In the lab, BaSe3 (P-421m) shows a band gap of 1.6 eV (powder, optical absorption edge). HISS predicts that orthorhombic barium triselenide (BaSe3) [Cmcm, No. 63] has a calculated widest gap near the Fermi level of 1.512 eV, a calculated gap between filled and empty levels of 1.512 eV, a shear modulus (Hill average) of 9.14 GPa, a Young's modulus (Hill average) of 23.85 GPa and a Poisson's ratio (Hill average) of 0.304. As measured, undoped Cu2ZnSiSe4 (orthorhombic, wurtzite-derived, Pmn21) has a band gap of 2.2 eV. DFT (r2SCAN) predicts that a lead substitutional on zinc in orthorhombic copper zinc silicon selenide (site fraction 1/4) has a calculated widest gap near the Fermi level of 1.018 eV and a calculated gap between filled and empty levels of 1.018 eV. r²SCAN+D3(BJ)-ATM predicts that a neutral vacancy on the arsenic sublattice (site 2 of 5) in monoclinic Ga7PAs5Sb [Cm, No. 8] (supercell size: 42 atoms) has a calculated widest gap near the Fermi level of 0.236 eV and a calculated gap between filled and empty levels of 0.000 eV. hybrid DFT (HSE06) predicts that a beryllium substitutional on nickel in cubic nickel orthosilicate (Ni2SiO4) [Fd-3m, No. 227] (x_Be = 25%) has a calculated widest gap near the Fermi level of 4.561 eV, a calculated gap between filled and empty levels of 4.561 eV, a net spin moment of the cell of 6 μB and a largest spin moment on one atom of 1.732 μB. As measured, AgGaP2Se6 (α, orthorhombic, Pbca) has a band gap of 2.6 eV. HSE06+D3(BJ) gives trigonal AgGaP2Se6 [P-31c, No. 163] a calculated widest gap near the Fermi level of 1.434 eV and a calculated gap between filled and empty levels of 1.434 eV. hybrid DFT (HSE06) gives Fe substituting for Cd in Cu2CdSnTe4 [I-42m] (1 in 4) a calculated widest gap near the Fermi level of 0.471 eV, a calculated gap between filled and empty levels of 0.471 eV, a net spin moment of the cell of 4 μB and a largest spin moment on one atom of 3.565 μB. HSE06+D3(BJ) gives triclinic BiSb3Se4Te2 [P1, No. 1] a calculated widest gap near the Fermi level of 0.645 eV and a calculated gap between filled and empty levels of 0.645 eV. GW (G0W0 from r²SCAN) predicts that trigonal Ba3OS2 [P-3m1, No. 164] has a calculated widest gap near the Fermi level of 3.427 eV and a calculated gap between filled and empty levels of 3.427 eV.